Computed values

HgMg3S4 (P-4m2) was studied in GGA-PBEsol, where its formation energy equals -1.10 eV per atom.
RhGaS (Pmn21) (+1% uniaxial deformation along [010]) was studied in PBEsol+DMFT, where its largest lasting moment of a d shell in the paramagnet equals 0.000 μB and its largest instantaneous moment of a d shell equals 1.216 μB.
Within HSE06 hybrid DFT, La2Ti4Pd3Rh (Amm2) is found to have a density of states within about 0.4 eV of the Fermi level of 0.693 states/eV per atom, a highest zone-centre vibration of the computed cell of 292.2 cm⁻¹ and an energy of mixing from LaTi2Rh2 and LaTi2Pd2 in the I4/mmm structure of -12.71 meV/atom.
Experiment gives AlAs (F-43m) a volume of 22.67 Å³/atom (diffraction). Within SCAN+rVV10, AlAs (aluminium arsenide) (P42/mnm) is found to have a volume of 23.8 Å³ per atom.
In the lab, unstrained SnS2 (P-3m1) shows a highest zone-centre phonon of 339 cm⁻¹ (single crystal, room-temperature far-infrared reflectivity). SnS2 (R-3m) (-1.6% biaxial strain in the (0001) plane) was studied in rVV10 (remark: without LO-TO splitting), where its highest zone-center phonon equals 341 cm⁻¹.
Within vdW-DF2, KInC2O6 (R-3) (remark: doubtful) is found to have an electron effective mass of 0.90 electron masses.
Within r2SCAN0, AlGaSbBi (I212121) is found to have an energy of mixing from Ga2SbBi and Al2SbBi in the P-4m2 structure of 2.314 meV/atom.
Nb4AuGaC2 (P-6m2) was studied in HSE06 hybrid DFT (remark: doubtful: it includes the strain energy of another functional's geometry), where its formation energy equals -0.60 eV per atom.
Within PET-OMAD-S (machine-learned potential), NbAu2 (P6/mmm) is found to have a lowest optical phonon at the zone centre (negative if imaginary) of 49.48 cm⁻¹.
Within GGA-PBEsol, CaPdO3 (Cmcm) is found to have an elastic Debye temperature of 542.3 K.
Y4HfZrP6 (Cmmm) was studied in r2SCAN meta-GGA, where its formation energy equals -1.72 eV per atom.
GaB2P2Sb (P3m1) was studied in HSE06 hybrid DFT, where its theoretical band gap equals 0.85 eV.
Ba2SrPbS4 (P2/m) was studied in GGA-PBEsol, where its static dielectric constant equals 21.9.
Within GGA-PBEsol, GaBAsSb (I212121) is found to have a bulk modulus of 84 GPa.
BaSrBiSbO6 (Cm) was studied in r2SCAN meta-GGA, where its electron effective mass equals 0.39 electron masses.
BaAlGaB2O7 (R3) (+1.2% uniaxial strain along [11-20]) was studied in r2SCAN meta-GGA, where its lattice constant c equals 24.81 Å, its density equals 3.341 g/cm³, its mean distance to the nearest neighbour equals 1.565 Å, its shortest distance from Ga to its first shell of neighbours equals 1.748 Å, its longest distance from Ga to its first shell of neighbours equals 1.868 Å and its mean transverse strain equals -0.630 %.